[DFT (LDA)] ordered SnS1.25Se0.75 (space group Cm, monoclinic): enthalpy of formation = -0.42 eV atom⁻¹
[DFT-PBE] MgCdSn2S4 (space group Amm2, orthorhombic): enthalpy of formation = -0.60 eV atom⁻¹
[MACE-MPA-0 (machine-learned potential)] Li4SbTaO6 (space group C2, monoclinic): lowest ω_opt(Γ) (< 0 if imaginary) = -113.7 cm^-1
[PW91] SiGa (space group F-43m, cubic) (remark: doubtful: it includes the strain energy of another functional's geometry): total energy with respect to the I-4m2 structure = 11.72 meV/atom
[HSEsol] LiF2, sheet, on the lattice of AgF2: calculated band-gap energy = 0.00 eV
[DFT-PBEsol] delafossite LaCuO2: average volume per atom = 17.7 Å3/atom [measured: volume 18.10 Å³/atom (diffraction)]
[SevenNet-0 (machine-learned potential)] SbO2 (space group P42/mnm): total energy with respect to the C2/c structure = 148.2 meV/atom
[DFT-PBEsol] Fe6Co5Ni (space group Pmmm, orthorhombic): enthalpy of formation = 0.00 eV atom⁻¹
[PET-OMat-S (machine-learned potential)] NbVMoO8 (space group Cm, monoclinic), under uniaxial strain of +1% in the [001] direction: strain energy per atom = 0.279 meV/atom, longitudinal stress in uniaxial tension (+) or compression (−) = 0.645 GPa
[DFT-PBE] Zn2SnSiO6 (space group R3, rhombohedral), ε_biax = +2.4% in the (0001) plane: electron effective mass m* = 0.23 m_0
[DFT-PBEsol] CrTi4NbN6 (space group P-3m1, trigonal), under uniaxial strain of -1% in the [0001] direction: avg. transverse strain εT = 0.286 %
[PET-OMAD-S (machine-learned potential)] ordered InAs0.5Sb0.5 (space group P-4m2, tetragonal), at the lattice parameters of In2PSb: Hill shear modulus = 21.56 GPa, Hill Young's modulus EH = 57.85 GPa, stiffness matrix element C11 = 96.83 GPa, stiffness matrix element C12 = 33.47 GPa, stiffness matrix element C13 = 52.04 GPa, stiffness matrix element C33 = 79.22 GPa
[DFT-PBEsol] KGaSnO4 (space group P63) (remark: without LO-TO splitting): highest phonon wavenumber at q = 0 (without LO–TO splitting) = 885 cm^-1
[DFT-PBEsol] alpha-Sr2VO4 (space group I4/mmm, tetragonal) (remark: doubtful): density of states within about 0.4 eV of the Fermi energy = 0.406 states/eV per atom
[revPBE+D3] Bi2Sb2S3Se3 (space group R3m, rhombohedral), under uniaxial strain of +1.5% in the [1-100] direction (remark: doubtful: the gap is so narrow that the bands may be inverted): electron effective mass m* = 0.20 m_0
[DFT-PBE] ordered Sn0.25Si0.75O2 (space group R3m, rhombohedral), external pressure of 2.5 GPa: calculated band-gap energy = 3.40 eV